## orthorhombic N1 O3 Sr2 Ta1 (#63), -2.4% biaxial strain in the (010) plane
r2SCAN meta-GGA results
volume: 14.3 Å³ per atom

## orthorhombic Al1 B2 In1 P4 (#25), at 10 GPa
DFT-LDA results
volume: 15.0 Å³ per atom

## SrAl2S4 (I422)
DFT (PBEsol) results
volume: 22.8 Å³ per atom

## rhombohedral La1 Ni1 Pt1 Si1 (#160)
HSE06 hybrid DFT results
volume: 18.9 Å³ per atom

## orthorhombic Cu1 Mg1 O4 V1 (#63)
r2SCAN+D3(BJ)-ATM results
volume: 10.9 Å³ per atom

## monoclinic Bi1 I2 Sb1 Te2 (#6)
rVV10 results
volume: 38.2 Å³ per atom

## tetragonal Mg5 Ni1 (#123)
r2SCAN meta-GGA results
volume: 19.4 Å³ per atom

## K2Li2HfTe4 (C222)
optB88-vdW results
volume: 33.6 Å³ per atom

## L12-ordered CrPt3
DFT (PBEsol) results
volume: 14.4 Å³ per atom
experimental value: volume 14.52 Å³/atom (diffraction)

## tetragonal Ge2 Pt4 Zn1 (#123)
r2SCAN meta-GGA results
volume: 15.6 Å³ per atom

## cubic Ni4 Rh1 Ta1 (#216), +0.75% biaxial strain in the (001) plane
r2SCAN meta-GGA results
volume: 12.0 Å³ per atom

## Ca2Pd2Cd (Immm)
r2SCAN meta-GGA results
volume: 22.6 Å³ per atom

## hexagonal Nb3 Ta4 (#191)
r2SCAN meta-GGA results
volume: 18.4 Å³ per atom

## monoclinic As2 Cu1 Mg1 Y1 (#8)
HSE06 hybrid DFT results
volume: 20.7 Å³ per atom

## monoclinic Br2 Cu1 H4 O2 (#12)
SevenNet-0 (machine-learned potential) results
remark: not the ground state
volume: 15.9 Å³ per atom

## beta-Ga2O3 (#12)
SevenNet-0 (machine-learned potential) results
volume: 11.0 Å³ per atom
experimental value: volume 10.44 Å³/atom (273 K, diffraction)

## orthorhombic Ag2 Cu2 La1 Lu1 Zn6 (#44), -0.8% biaxial strain in the (010) plane
r2SCAN meta-GGA results
volume: 17.0 Å³ per atom

## hcp Ti, -2.4% uniaxial strain along [1-100]
DFT-LDA results
volume: 16.0 Å³ per atom
experimental value: unstrained Ti (P63/mmc): volume 17.66 Å³/atom (diffraction)

## tetragonal Au1 Pd1 Zn1 (#107), +0.75% biaxial strain in the (001) plane
MS-PBEl results
volume: 15.1 Å³ per atom

## Hf2AgCu (P4/mmm)
rMS-RPBEl results
volume: 17.8 Å³ per atom

## monoclinic Al6 Pt1 (#12)
DFT (PBEsol) results
volume: 15.5 Å³ per atom

## Sb2SeTe2 (C2/m)
optB88-vdW results
volume: 32.7 Å³ per atom
experimental value: Sb2SeTe2 (R-3m): volume 30.32 Å³/atom (302 K, diffraction)

## Pd5Cd (P2/m)
r2SCAN meta-GGA results
volume: 15.5 Å³ per atom

## orthorhombic Be2 Hg1 S2 Se2 Zn1 (#35)
DFT (PBEsol) results
volume: 19.3 Å³ per atom

## tetragonal In1 Ti3 Zn2 (#123)
MACE-MPA-0 (machine-learned potential) results
volume: 16.8 Å³ per atom

## tetragonal In2 Pb1 Sn1 (#119), -2% uniaxial strain along [010]
SOGGA results
volume: 26.5 Å³ per atom

## rhombohedral Au3 Ca2 Si1 (#166)
MACE-MPA-0 (machine-learned potential) results
volume: 20.5 Å³ per atom

## CsCl-type SrO
vdW-DF-cx results
volume: 14.7 Å³ per atom
experimental value: SrO (Fm-3m): volume 17.19 Å³/atom (298 K, diffraction)

## tetragonal As1 Cs2 Sb1 Sr2 (#99)
r2SCAN+rVV10 results
volume: 43.8 Å³ per atom

## orthorhombic B2 Ir2 Sr1 (#70)
HSE12s results
volume: 15.1 Å³ per atom
experimental value: volume 15.19 Å³/atom (diffraction)

## tetragonal H4 La1 Y1 (#129), 2 + 2 superlattice
SevenNet-l3i5 (machine-learned potential) results
volume: 13.4 Å³ per atom

## W2Mo2Si5Ge3 (I4mm)
r2SCAN meta-GGA results
volume: 14.0 Å³ per atom